Simulation summary

Task: estimate the vdW-DF-cx result for In2GaAs3 (space group #12).
Answer: density of states within about 0.4 eV of the Fermi energy 0.314 states/eV per atom

Task: estimate the r²SCAN-L result for HfScRu (space group Pmmm).
Answer: density of states within about 0.4 eV of the Fermi energy 0.811 states/eV per atom

Task: estimate the r2SCAN meta-GGA result for Ba2YFe3O8 (space group #123) (-0.75% isotropic strain within the (100) plane).
Answer: density of states within about 0.4 eV of the Fermi energy 0.181 states/eV per atom, spin polarization ratio near the Fermi energy -49.81 %, max. atomic spin moment ms 4.035 Bohr magnetons, strain energy 0.347 meV/atom and mean in-plane stress (negative in compression) -1.373 GPa
Experiment gives unstrained Ba2YFe3O8 (P4/mmm) an ordered moment of 3.8 μB (for Fe, 10 K, neutron diffraction).

Q: What does DFT (PBEsol) give for CrAu2 (space group #139) (uniaxial strain ∥ [001]: +2.4%)?
A: The density of states within about 0.4 eV of the Fermi energy is 0.685 states/eV per atom, the max. atomic spin moment ms is 3.353 Bohr magnetons, the local orbital moment on the most magnetic species is -0.042 Bohr magnetons, the strain energy is 3.635 meV/atom and the stress along the uniaxial loading direction (positive for tension) is 3.059 GPa.

Task: estimate the r²SCAN+D3(BJ) result for PI5 (space group #129) (under 2 GPa) (remark: doubtful).
Answer: density of states within about 0.4 eV of the Fermi energy 0.588 states/eV per atom

Task: estimate the r²SCAN+SOC result for Pt2GeSn (space group #38).
Answer: density of states within about 0.4 eV of the Fermi energy 0.396 states/eV per atom

Task: estimate the DFT (PBEsol) result for Ta7Co6 (space group R-3m).
Answer: density of states within about 0.4 eV of the Fermi energy 1.034 states/eV per atom

Task: estimate the DFT (PBEsol) result for NbWB2 (space group #2) (remark: doubtful: it relaxed to a cell whose proportions differ from the given one's by over 8%).
Answer: density of states within about 0.4 eV of the Fermi energy 0.352 states/eV per atom and ΔE vs. Amm2 order 2.841 meV/atom

Q: What does r2SCAN meta-GGA give for Ba5YC6 (space group #12)?
A: The density of states within about 0.4 eV of the Fermi energy is 1.135 states/eV per atom.

Q: What does r2SCAN meta-GGA give for WVO4 (space group I41md) (+3% uniaxial strain along [100], other dimensions held)?
A: The density of states within about 0.4 eV of the Fermi energy is 0.367 states/eV per atom, the strain energy is 14.59 meV/atom and the stress along the uniaxial loading direction (positive for tension) is 14.92 GPa.

Task: estimate the r2SCAN meta-GGA result for ZrAuPb (space group #62) (cell parameters taken from ZrAuSn).
Answer: density of states within about 0.4 eV of the Fermi energy 0.374 states/eV per atom

Q: What does WC give for MoAu4 (space group #12) (+2% isotropic strain within the (010) plane)?
A: The density of states within about 0.4 eV of the Fermi energy is 0.839 states/eV per atom and the max. atomic spin moment ms is 1.337 Bohr magnetons.

Q: What does DFT (PBEsol) give for Pb5Ge4Si7 (space group #6) (shear strain of +3.6% between the [010] and [001] directions)?
A: The density of states within about 0.4 eV of the Fermi energy is 0.236 states/eV per atom, the strain energy is 1.590 meV/atom and the shear stress component is 0.539 GPa.

Task: estimate the DFT (PBEsol) result for CuAg3V4O12 (space group #71) (remark: doubtful: the average over energy may be far from the value at the Fermi level itself, and can even change the other way).
Answer: density of states within about 0.4 eV of the Fermi energy 0.376 states/eV per atom

Task: estimate the r2SCAN meta-GGA result for Ca3V2O6 (space group #167).
Answer: density of states within about 0.4 eV of the Fermi energy 0.308 states/eV per atom, spin polarization ratio near the Fermi energy 97.13 % and max. atomic spin moment ms 1.994 Bohr magnetons

Q: What does HSE06 hybrid DFT give for Ru5Co2Ni5 (space group #12) (cell parameters taken from Fe5Co2Ni5)?
A: The density of states within about 0.4 eV of the Fermi energy is 0.519 states/eV per atom, the spin polarization ratio near the Fermi energy is -1.77 % and the max. atomic spin moment ms is 2.122 Bohr magnetons.

Q: What does DFT (PBEsol) give for In5Te6 (space group #12) (-4.5% biaxial strain parallel to (010), zero out-of-plane strain)?
A: The density of states within about 0.4 eV of the Fermi energy is 0.265 states/eV per atom, the strain energy is 39.81 meV/atom and the mean in-plane stress (negative in compression) is -5.434 GPa.

Task: estimate the r²SCAN-L result for CoPd3 (space group Pmmn) (spins up-up-down-down).
Answer: density of states within about 0.4 eV of the Fermi energy 1.382 states/eV per atom, max. atomic spin moment ms 2.133 Bohr magnetons and energy relative to the state initialized with parallel spins 145.3 meV per Co atom
Measurements on CoPd3 (alloy, Fm-3m) find an ordered moment of 2 μB (for Co, neutron diffuse scattering).

Task: estimate the r2SCAN meta-GGA result for BaZnGa2Ge (space group #5).
Answer: density of states within about 0.4 eV of the Fermi energy 0.286 states/eV per atom and ΔE vs. I-4m2 order -11.33 meV/atom

Task: estimate the r2SCAN meta-GGA result for L10 PtMn (remark: doubtful: the run may have ended in a false, metastable or unconverged electronic or spin state).
Answer: density of states within about 0.4 eV of the Fermi energy 0.338 states/eV per atom

Q: What does DFT-LDA give for Li7Nb12S24 (space group #2)?
A: The density of states within about 0.4 eV of the Fermi energy is 0.386 states/eV per atom.

Task: estimate the r²SCAN-L result for Fe2Pd6Au (space group #69) (moments aligned ferromagnetically).
Answer: density of states within about 0.4 eV of the Fermi energy 0.726 states/eV per atom, spin polarization ratio near the Fermi energy -48.71 % and max. atomic spin moment ms 3.179 Bohr magnetons

Task: estimate the r2SCAN meta-GGA result for Rb2AgHoF6 (space group #123).
Answer: density of states within about 0.4 eV of the Fermi energy 0.391 states/eV per atom, spin polarization ratio near the Fermi energy -89.51 % and max. atomic spin moment ms 3.804 Bohr magnetons

Q: What does r2SCAN meta-GGA give for Ta3NbCo8Ga4 (space group #221) (↑↓↑↓ spin stacking of (001) planes) (remark: doubtful: the cells may differ in a second way, such as a distortion that only some of them made, so their differences needn't come from the stated change)?
A: The density of states within about 0.4 eV of the Fermi energy is 0.454 states/eV per atom.